{"compound": "rock-salt HfC", "space_group": "Fm-3m", "method": "HSE06 hybrid DFT", "calculated band-gap energy [eV]": 0.00}
{"compound": "tetragonal CuScTe2", "space_group": "I-42d", "method": "HSE06 hybrid DFT", "calculated min. direct gap [eV]": 2.064}
{"compound": "K2SnCl6", "space_group": "P-3m1", "method": "DFT-LDA", "remark": "doubtful: it relaxed to a cell whose proportions differ from the given one's by over 8%", "average volume per atom [Å³ per atom]": 25.0, "measured": "K2SnCl6 (P4/mnc): volume 27.61 Å³/atom (diffraction)"}
{"compound": "tetragonal Hf2ZrNi4Sb4", "space_group": "I-42m", "method": "PET-OMat-S (machine-learned potential)", "elastic constant C44 [GPa]": 50.40, "ν (Hill average)": 0.272, "isotropic aggregate V_P [km s⁻¹]": 4.545, "transverse elastic wave velocity in the polycrystal [km s⁻¹]": 2.545, "elastic Debye temperature θ_D [K]": 309.7}
{"compound": "CaAgI2Br", "space_group": "C2", "method": "PBEsol+D3(BJ)", "calculated band-gap energy [eV]": 2.61}
{"compound": "monoclinic AgSbO2", "space_group": "C2/c", "method": "r2SCAN meta-GGA", "remark": "doubtful: two programs disagree under PBEsol", "b [angstrom]": 7.633}
{"compound": "tetragonal Ta2Rh2In", "space_group": "I4/mmm", "method": "DFT (PBEsol)", "remark": "without LO-TO splitting", "highest-frequency Γ mode without LO–TO splitting [cm-1]": 201}
{"compound": "tetragonal NbZrTa2Ge2", "space_group": "I4mm", "method": "DFT (PBEsol)", "B_0 [GPa]": 175}
{"compound": "cubic CoGe2 (cobalt digermanide)", "space_group": "Fm-3m", "method": "HSE06 hybrid DFT", "calculated band-gap energy [eV]": 0.00, "measured": "CoGe2 (phase not stated): band gap 0 eV (metallic, no gap)"}
{"compound": "cubic Mn3InC", "space_group": "Pm-3m", "method": "PET-OMat-S (machine-learned potential)", "average volume per atom [Å³ per atom]": 12.0}
{"compound": "trigonal Hf2V4CN5", "space_group": "P3m1", "method": "PET-MAD-S 1.6 (machine-learned potential)", "minimum optical phonon frequency ω_min at the Γ point (imaginary modes negative) [cm-1]": 89.10}
{"compound": "tetragonal Ni2AuGa", "space_group": "P4/mmm", "system": "+1.2% isotropic strain within the (001) plane", "method": "HSE12s", "minimum optical phonon frequency ω_min at the Γ point (imaginary modes negative) [cm-1]": 95.93}